DFT results

PBE+D3(BJ) predicts that WMo$_2$VTe$_8$ (tungsten molybdenum vanadium telluride) (Pm, No. 6) (biaxial ε$_∥$ = +1%, (001) plane) has a V/N of 24.2 Å3/atom. PBE+D3(BJ) gives Be$_4$TeSe$_7$ (F$\bar{4}$3m, No. 216) a V/N of 23.6 Å3/atom. PET-OMAD-S (machine-learned potential) predicts that TaP (tantalum phosphide) (I4$_1$md, No. 109) has a V/N of 15.4 Å3/atom. GFN1-xTB (tight binding) gives Mo$_2$W$_2$S$_3$Se$_5$ (P3m1, No. 156) a V/N of 18.6 Å3/atom. PBE gives Hf3WO8 (Cmmm) (-1% biaxial strain in the (001) plane) a V/N of 12.3 Å3/atom. PBEsol gives rhombohedral perovskite AlBiO$_3$ a V/N of 11.0 Å3/atom. In the lab, TaC (Fm-3m) shows a volume of 11.04 Å³/atom (diffraction). PBEsol gives TaC (tantalum monocarbide) (P3m1, No. 156) a V/N of 13.7 Å3/atom. PBEsol predicts that AlNbO$_4$ (aluminium niobate) (Imm2, No. 44) (biaxial ε$_∥$ = +1%, (001) plane) has a V/N of 16.9 Å3/atom. PBE predicts that Na$_2$FBr (Pmmn, No. 59) has a V/N of 20.3 Å3/atom. PBE gives VWN$_2$ (vanadium tungsten nitride) (R$\bar{3}$m, No. 166) (remark: doubtful) a V/N of 9.6 Å3/atom. PBE+D3(BJ) gives W$_4$SSe$_7$ (Pm, No. 6) a V/N of 19.6 Å3/atom. In experiments on unstrained AlCu (C2/m), the volume is 14.03 Å³/atom (diffraction). r2SCAN gives AlCu intermetallic (P$\bar{6}$m2, No. 187) (-1% [1$\bar{1}$00] uniaxial strain) a V/N of 13.2 Å3/atom. PET-OMAD-S (machine-learned potential) predicts that Cd$_2$InVAs$_4$ (cadmium indium vanadium arsenide) (I$\bar{4}$, No. 82) has a V/N of 25.9 Å3/atom. PBEsol predicts that BeZn3Te4 (R3m) has a V/N of 26.5 Å3/atom. Experiment gives BN (P63/mmc) a volume of 9.04 Å³/atom (diffraction). rev-vdW-DF2 gives h-boron nitride (P6$_3$/mmc, No. 194) a V/N of 9.0 Å3/atom. PBE gives Al$_4$As$_3$P (P$\bar{4}$3m, No. 215) a V/N of 22.9 Å3/atom. rigid-ion Morse (force field) gives ScZnAlO$_4$ (scandium zinc aluminum oxide) (R3m, No. 160) (biaxial ε$_∥$ = +2%, (0001) plane) a V/N of 10.9 Å3/atom. PET-OMat-S (machine-learned potential) gives Cu$_3$Li$_3$PAs (P3m1, No. 156) a V/N of 13.8 Å3/atom. PBE predicts that In$_4$AsP$_3$ (Pm, No. 6) has a V/N of 27.1 Å3/atom. PET-OMat-S (machine-learned potential) gives MnPtGeSi (P21) a V/N of 14.2 Å3/atom. LDA predicts that Sn2HfGeP4 (Cm) has a V/N of 24.6 Å3/atom. PBE gives RhBiO$_2$S (P4mm, No. 99) a V/N of 16.5 Å3/atom. MACE-MPA-0 (machine-learned potential) predicts that TaRu$_3$O$_8$ (tantalum ruthenium oxide) (Cmmm, No. 65) has a V/N of 11.2 Å3/atom. CHGNet 0.3.0 (machine-learned potential) gives ZrTi$_3$O$_8$ (zirconium titanium oxide) (Cm, No. 8) (biaxial ε$_∥$ = +2%, (010) plane) a V/N of 12.8 Å3/atom.